compound & space group & case & theory & remark & result & expt. \\
\hline
orthorhombic Nb$_{8}$Pt & Fmmm & - & r2SCAN & - & θ$_{D}$ from elastic constants 332.8 K & - \\
orthorhombic Ag$_{2}$SnS$_{2}$Te & Cmc2$_{1}$ & +0.5% strain applied along the [100] axis & AM05 & - & total energy per atom referenced to zero strain 0.087 meV/atom; uniaxial stress σ (positive in tension) 0.198 GPa & - \\
monoclinic Ag$_{2}$CuIn$_{9}$ & C2/m & - & PET-OMat-S (machine-learned potential) & doubtful: it relaxed to a cell whose proportions differ from the given one's by over 8% & formation energy 0.06 eV atom⁻¹ & - \\
tetragonal SrCaTe$_{4}$ & P4/nbm & - & PET-OMat-S (machine-learned potential) & - & elastic stiffness coefficient c$_{44}$ 18.28 GPa; Hill-averaged Poisson ratio 0.257; v$_{L}$ (polycrystal) 3.400 km s⁻¹; transverse wave speed c$_{T}$ in a polycrystalline solid 1.945 km s⁻¹; θ$_{D}$ from elastic constants 199.4 K & - \\
Sc2PdCu & P4/mmm & - & r2SCAN & - & average DOS within approximately ±0.2 eV of the Fermi level 0.646 states/eV per atom; mean Fermi speed 5.419 10⁵ m/s; arithmetic mean of the Voigt and Reuss shear moduli 41.24 GPa; E$_{Hill}$ 109.5 GPa; elastic stiffness coefficient c$_{11}$ 150.9 GPa; elastic stiffness coefficient c$_{12}$ 83.30 GPa & - \\
GdGa2Sb & P4/mmm & - & SevenNet-l3i5 (machine-learned potential) & - & lowest ω$_{opt}$(Γ) (< 0 if imaginary) 50.48 cm-1 & - \\
Sb2S3 & R-3c & - & LDA & doubtful: it includes the strain energy of another functional's geometry & formation energy -0.24 eV atom⁻¹ & Sb2S3 (amorphous): formation enthalpy = -147 kJ/mol, or -0.305 eV/atom (298 K) \\
orthorhombic Na$_{2}$H$_{11}$PO$_{8}$ & Pmn2$_{1}$ & - & r²SCAN+D3(BJ) & - & calculated smallest valence-to-conduction band gap at the same k-point 6.073 eV & - \\
rhombohedral CdS & R3m & - & r2SCAN & - & direction-averaged hole mass m$_{h}$ (harmonic mean) 0.380 mₑ & CdS (P63mc): hole mass = 0.8 m_e (300 K) \\
InTe & Fm-3m & -1% uniaxial strain along [110] & PET-MAD-S 1.6 (machine-learned potential) & - & atomic volume 30.2 Å³/atom & unstrained InTe (Fm-3m): volume = 29.22 Å³/atom (diffraction) \\
V3CuN & Pm-3m & - & PET-OMat-S (machine-learned potential) & - & v$_{L}$ (polycrystal) 6.641 km s⁻¹; transverse wave speed c$_{T}$ in a polycrystalline solid 2.922 km s⁻¹; θ$_{D}$ from elastic constants 430.9 K & - \\
CO$_{2}$-III & - & at 4 gigapascals & r²SCAN+D3(BJ) & - & CBM effective mass 1.22 mₑ & - \\